{"compound": "Ba2TiNbO6", "space_group": "P4/mmm", "system": "at 7.5 GPa", "method": "MACE-MPA-0 (machine-learned potential)", "volume per atom [Å³ per atom]": 13.2}
{"compound": "GeSi2", "space_group": "No. 156", "system": "ε_[0001] = +1%, uniaxial", "method": "HSE06@PBE", "calculated smallest valence-to-conduction band gap at the same k-point [eV]": 1.972}
{"compound": "La2RuAlO6", "space_group": "No. 123", "system": "at 4.5 GPa", "method": "GGA-PBEsol", "change in cell volume [%]": -2.020}
{"compound": "CdZn3S4", "space_group": "No. 156", "system": "+1.5% (10-10) biaxial strain", "method": "GGA-PBE", "energy relative to the unstrained structure [meV/atom]": 3.418, "avg. in-plane stress (+ = tension) [GPa]": 1.676}
{"compound": "CdMg4O5", "space_group": "No. 119", "system": "-0.8% (001) biaxial strain", "method": "LDA", "calculated bandgap [eV]": 1.82}
{"compound": "Li3NbO8", "space_group": "No. 121", "method": "GGA-PBEsol", "remark": "doubtful", "length of lattice vector c [angstrom]": 8.017}
{"compound": "TiSSe", "system": "sheet, on the lattice of MoSSe", "method": "GGA-PBEsol", "WF [eV]": 5.73}
{"compound": "CrSBr", "space_group": "No. 59", "method": "vdW-DF-cx", "remark": "without LO-TO splitting", "highest phonon wavenumber at q = 0 (without LO–TO splitting) [cm-1]": 366, "measured": "highest zone-centre phonon 367.5 cm⁻¹ (orthorhombic layered, single crystal, Raman scattering)"}
{"compound": "BaCaTiSnO6", "space_group": "I-4", "method": "revPBE", "remark": "doubtful", "harmonic mean of the directional hole effective masses [m_0]": 1.532}
{"compound": "KAgBr2", "space_group": "No. 164", "system": "-1.5% (0001) biaxial strain", "method": "CHGNet 0.3.0 (machine-learned potential)", "energy relative to the unstrained structure [meV/atom]": 0.952, "avg. in-plane stress (+ = tension) [GPa]": -0.329}
{"compound": "TaZn2", "space_group": "No. 227", "method": "GGA-PBE", "total DOS at the Fermi energy [states/eV per atom]": 0.388}
{"compound": "defect chalcopyrite ZnGa2S4", "system": "ε_[100] = -0.5%, uniaxial", "method": "r²SCAN", "volume per atom [Å³ per atom]": 20.9}